| compound | symmetry | case | theory | remark | formation enthalpy [eV/atom] | experiment |
|---|---|---|---|---|---|---|
| stannite CdCu2SiTe4 | - | - | r2SCAN meta-GGA | - | -0.24 | - |
| Rh4NiCu5 | P3m1 | - | r2SCAN meta-GGA | - | 0.07 | - |
| Cu7In | Fm-3m | - | DFT (PBEsol) | - | 0.04 | - |
| Ag2Br2CdI2 | P1 | - | optB88-vdW | - | -0.76 | - |
| Nb7Pt | I4/mmm | - | SOGGA11 | doubtful: it includes the strain energy of another functional's geometry | -0.22 | - |
| VCu3 | P63/mmc | - | r2SCAN meta-GGA | - | 0.13 | - |
| TaW3S7Se | P3m1 | - | DFT-LDA | doubtful: it includes the strain energy of another functional's geometry | -1.07 | - |
| YSi2 | Fm-3m | - | DFT-LDA | doubtful: it includes the strain energy of another functional's geometry | 0.16 | - |
| PtSSe | Pm | Pm order with 50% unlike pairs | r²SCAN+D3(BJ) | - | -0.46 | - |
| Nb2Sn | I4/mmm | - | MS0 | - | -0.25 | - |
| AlRh4Ti5 | P4/mmm | - | PET-OMat-S (machine-learned potential) | - | -0.64 | - |
| AuO7S2Ta | Cmcm | - | vdW-DF2 | doubtful: it includes the strain energy of another functional's geometry | -1.55 | - |
| B2CNp | R-3m | - | PET-OMat-S (machine-learned potential) | - | -0.34 | - |
| Cr3In | Pm-3n | - | SevenNet-0 (machine-learned potential) | - | 0.35 | - |
| CuMgSb4Sn2 | I-4 | - | DFT (PBEsol) | - | 0.02 | - |
| CuAu-ordered CuInS2 | - | - | PET-OMat-S (machine-learned potential) | - | -0.50 | CuInS2 (I-42d): formation enthalpy = -221.7 kJ/mol |